{"formula": "BP (boron phosphide)", "sg": "P6_3/mmc", "xc": "DFT-HSE06", "calculated minimum direct energy gap [eV]": 0.563, "measured": "BP (F-43m): smallest direct gap = 4.25 eV (film, photo- and electroreflectance)"}
{"formula": "rocksalt strontium selenide", "xc": "DFT (LDA)", "calculated minimum direct energy gap [eV]": 2.551, "measured": "smallest direct gap = 4.47 eV (NaCl structure, 2 K, at X)"}
{"formula": "Bi2Sb2S3Te3", "sg": "Cm", "case": "sheet, 2 layers", "xc": "DFT (LDA)", "calculated minimum direct energy gap [eV]": 0.440}
{"formula": "3R-MoSSe", "xc": "HSE06@PBE", "calculated minimum direct energy gap [eV]": 2.171}
{"formula": "ScSbSeTe2", "sg": "R3m", "case": "sheet, 1 layer", "xc": "rev-vdW-DF2", "calculated minimum direct energy gap [eV]": 0.957}
{"formula": "Ag2BaS2", "sg": "P-3m1", "xc": "DFT-r2SCAN", "calculated minimum direct energy gap [eV]": 1.265}
{"formula": "Sb2Te3", "sg": "R-3m", "case": "sheet, 3 layers", "xc": "DFT-HSE06", "calculated minimum direct energy gap [eV]": 0.481}
{"formula": "AlAs2Ga3P2(010) surface", "sg": "Cm", "case": "film thickness 3.9 Å", "xc": "DFT-PBEsol", "calculated minimum direct energy gap [eV]": 1.899}
{"formula": "rocksalt strontium oxide(110) surface", "case": "film thickness 9.1 Å", "xc": "DFT (LDA)", "calculated minimum direct energy gap [eV]": 1.653, "measured": "bulk SrO (NaCl type, Fm-3m): smallest direct gap = 5.79 eV (single crystal, 2 K, direct gap at X point)"}
{"formula": "In2SeS", "sg": "R3m", "xc": "BLYP+D3", "remark": "doubtful: the gap is so narrow that the bands may be crossed or inverted", "calculated minimum direct energy gap [eV]": 0.088}
{"formula": "Al3As2Ga2P3", "sg": "Cm", "xc": "HSE06@PBE", "calculated minimum direct energy gap [eV]": 2.465}
{"formula": "hydrophilite (calcium chloride)", "case": "(010)-oriented surface, film thickness 9.6 Å", "xc": "DFT-PBE", "calculated minimum direct energy gap [eV]": 5.302, "measured": "bulk CaCl2 (Pnnm): band gap = 10.5 eV (single crystal, XPS and quantum yield)"}
{"formula": "zincblende GeSi(110) surface", "case": "d_slab = 9.9 Å, hydrogen termination", "xc": "DFT-HSE06", "calculated minimum direct energy gap [eV]": 1.816}
{"formula": "delta-GaSe", "sg": "P63mc", "case": "sheet, 3 layers", "xc": "HSE06@PBE", "calculated minimum direct energy gap [eV]": 2.139, "measured": "GaSe (P63mc): band gap = 3.0 eV (film, 2 layers, 77 K, scanning tunnelling spectroscopy)"}
{"formula": "HgTeWO6", "sg": "P-421m", "case": "(100) surface, 5.3 Å film", "xc": "HSE06@PBE", "calculated minimum direct energy gap [eV]": 4.428}
{"formula": "AsBr2Pb2Rb(11-20) surface", "sg": "P-6m2", "case": "film thickness 8.6 Å", "xc": "DFT-PBEsol", "calculated minimum direct energy gap [eV]": 0.854}
{"formula": "LaNbO4 (lanthanum niobate)", "sg": "I4_1/a", "case": "(001)-oriented surface, film thickness 8.8 Å", "xc": "DFT-PBE", "calculated minimum direct energy gap [eV]": 3.999, "measured": "LaNbO4 (C2/c): optical gap = 4.35 eV (from a fit that allows for excitons, at an unstated temperature, by diffuse reflectance, on a powder)"}
{"formula": "SnSSe", "sg": "Cm", "case": "sheet, 2 layers", "xc": "DFT-HSE06", "calculated minimum direct energy gap [eV]": 1.538}
{"formula": "HfS3 (hafnium trisulfide)", "sg": "P2_1/m", "xc": "DFT (LDA)", "calculated minimum direct energy gap [eV]": 0.977, "measured": "HfS3 (monoclinic ZrSe3-type, P21/m): smallest direct gap = 2.3 eV (nanostructure, UV-vis-NIR absorption)"}
{"formula": "InS (indium monosulfide)", "sg": "P-6m2", "case": "freestanding sheet, 1-layer-thick film", "xc": "HSE06+D3(BJ)", "calculated minimum direct energy gap [eV]": 2.914, "measured": "bulk InS (β, orthorhombic): smallest direct gap = 2.58 eV"}
{"formula": "MgPbO2", "sg": "P4mm", "case": "sheet, 4 layers", "xc": "HSE06@PBE", "calculated minimum direct energy gap [eV]": 2.578}
{"formula": "AsCdHgI(11-20) surface", "sg": "R3m", "case": "film thickness 9.2 Å", "xc": "DFT-PBE", "calculated minimum direct energy gap [eV]": 1.162}
{"formula": "wurtzite aluminum arsenide(11-20) surface", "sg": "P6_3mc", "case": "film thickness 4.0 Å", "xc": "PBE0@PBE", "calculated minimum direct energy gap [eV]": 3.516, "measured": "bulk AlAs (cubic, F-43m): smallest direct gap = 2.95 eV"}
{"formula": "Pt4SSe7", "sg": "Pm", "case": "sheet, 2 layers", "xc": "r2SCAN+D3(BJ)", "calculated minimum direct energy gap [eV]": 0.896}
{"formula": "PbCdSeTe", "sg": "R3m", "xc": "DFT-HSE06", "calculated minimum direct energy gap [eV]": 1.304}
{"formula": "WMoS4", "sg": "Pmmn", "case": "sheet, 2 layers", "xc": "PBE+D3(BJ)", "calculated minimum direct energy gap [eV]": 1.645, "measured": "bulk Mo0.5W0.5S2 (alloy, P63/mmc): smallest direct gap = 1.86 eV (300 K, A exciton transition energy, exciton binding not added)"}
{"formula": "PtSe8Sn3", "sg": "C2/m", "xc": "HSE06@PBE", "calculated minimum direct energy gap [eV]": 0.948}
{"formula": "Sn4TeS3Se4", "sg": "P3m1", "xc": "HSE06@PBE", "calculated minimum direct energy gap [eV]": 1.349}
{"formula": "As2Ga3P(100) surface", "sg": "Imm2", "case": "film thickness 7.9 Å", "xc": "DFT-r2SCAN", "calculated minimum direct energy gap [eV]": 1.550}
{"formula": "ZrSiN2F2", "case": "(010) film, about 7 Å thick (on the ordered crystal's own axes), with H for the outermost F", "xc": "HSE06@PBE", "calculated minimum direct energy gap [eV]": 3.990}
{"formula": "HfNa2O4Zn(010) surface", "sg": "C2/m", "case": "film thickness 7.8 Å", "xc": "DFT-r2SCAN", "calculated minimum direct energy gap [eV]": 2.226}
{"formula": "GeBi2S2Te2", "sg": "R3m", "xc": "DFT (LDA)", "remark": "doubtful: the gap is so narrow that the bands may be crossed or inverted", "calculated minimum direct energy gap [eV]": 0.059}